Simulation summary

We ran vdW-DF3-opt2 on cuprite (Cu2O) and found that its atomic volume is 12.9 Å³/atom. When it is measured, the volume is 12.97 Å³/atom (diffraction).
When Mg2Sb2SeS3I2 [#8] is calculated with r²SCAN, the average distance from Se to its 4 nearest neighbors is 2.864 Å and the average distance from S to its 4 nearest neighbors is 2.677 Å.
When InGa3Sb4 [P-4m2] is calculated with PBEsol+D3(BJ), the elastic constant C44 is 34.04 GPa, the Poisson's ratio (Hill) is 0.284, the empirical-model Hv is 4.034 GPa, the longitudinal sound speed in the polycrystalline material is 3.906 km s⁻¹, the vt (polycrystal) is 2.146 km s⁻¹ and the θD from elastic constants is 231.8 K.
We ran LDA on ScV3O6 [#146] and found that its near-Fermi-level density of states (DOS, window half-width ≈ 0.2 eV) is 0.970 states/eV per atom, its spin polarisation in the vicinity of the Fermi level is 35.38 % and its largest single-site spin moment (m_max) is 1.338 μ_B.
We ran r²SCAN on RbCrF6 [R-3] (-3.6% biaxial strain in the (0001) plane) (remark: doubtful) and found that its lowest Γ-point phonon frequency excluding acoustic modes (imaginary reported as negative) is -465.8 cm⁻¹.
When Co2Al2SiGe [#74] is calculated with PBEsol, the lowest Γ-point phonon frequency excluding acoustic modes (imaginary reported as negative) is 137.6 cm⁻¹.
When In2ZrCl6 [P-3m1] is calculated with SCAN, the atomic volume is 28.3 Å³/atom.
We ran HSE06 on Mg4RhCu [#97] (strained +4.5% in shear between [110] and [001]) and found that its computed bandgap energy is 0.00 eV.
When BaAgAl6 [#123] is calculated with HSE06, the computed bandgap energy is 0.00 eV.
When LaBiAl2O6 [#44] (+3% uniaxial strain parallel to [100]) is calculated with PBEsol (remark: without LO-TO splitting), the ω_max(Γ) is 717 cm⁻¹.
We ran optB86b-vdW+SOC on La2TeH4 [#166] and found that its computed bandgap energy is 1.86 eV.
We ran MS-B86bl on GeSi3 [#148] (-0.5% equibiaxial strain in (0001)) and found that its atomic volume is 18.7 Å³/atom.
We ran HISS+SOC on Ti4AlSiC2 [#187] and found that its near-Fermi-level density of states (DOS, window half-width ≈ 0.2 eV) is 0.287 states/eV per atom.
When LiScAuGa [F-43m] (on the lattice of LiScAuAl) is calculated with SCAN0, the computed smallest direct gap is 2.284 eV.
When ScTaP2 [R-3m] is calculated with MACE-MPA-0 (machine-learned potential), the atomic volume is 16.7 Å³/atom.
We ran PET-OMat-S (machine-learned potential) on Bi2ZrO5 [#36] and found that its B0 is 21 GPa.
When NaSrCdBi [#216] is calculated with rev-vdW-DF2, the atomic volume is 30.6 Å³/atom.
When SrZnO2 [#166] (-1% equibiaxial strain in (10-10)) is calculated with r²SCAN (remark: without LO-TO splitting), the ω_max(Γ) is 780 cm⁻¹.
When Ag3Au2Sn [C2] is calculated with r²SCAN, the near-Fermi-level density of states (DOS, window half-width ≈ 0.4 eV) is 0.256 states/eV per atom, the ω_max(Γ) of the simulation cell is 147.5 cm⁻¹ and the ΔH_mix relative to Au5Sn (R32) and Ag5Sn (R32) is -40.00 meV/atom.
We ran B3PW91 on SrNiSeO6 [#149] (pressure: 2 GPa) and found that its computed bandgap energy is 3.35 eV.
We ran PBEsol on MgV2O6 [#12] (-1.2% uniaxial strain parallel to [100]) (remark: doubtful: a label or description may not fit the structure that was computed; without LO-TO splitting) and found that its ω_max(Γ) is 999 cm⁻¹. In the lab, unstrained MgV2O6 (C2/m) shows a highest zone-centre phonon of 925 cm⁻¹ (powder, Raman).
When Hg3Zn2STe4 [#8] is calculated with r²SCAN (remark: doubtful: the gap is so narrow that the bands may be inverted), the conduction-band effective mass is 0.03 m₀.
We ran PBEsol on NbRhSi [#216] and found that its conduction-band effective mass is 0.17 m₀.
When CaAu2GaGe [#107] is calculated with HSE06, the near-Fermi-level density of states (DOS, window half-width ≈ 0.2 eV) is 0.330 states/eV per atom.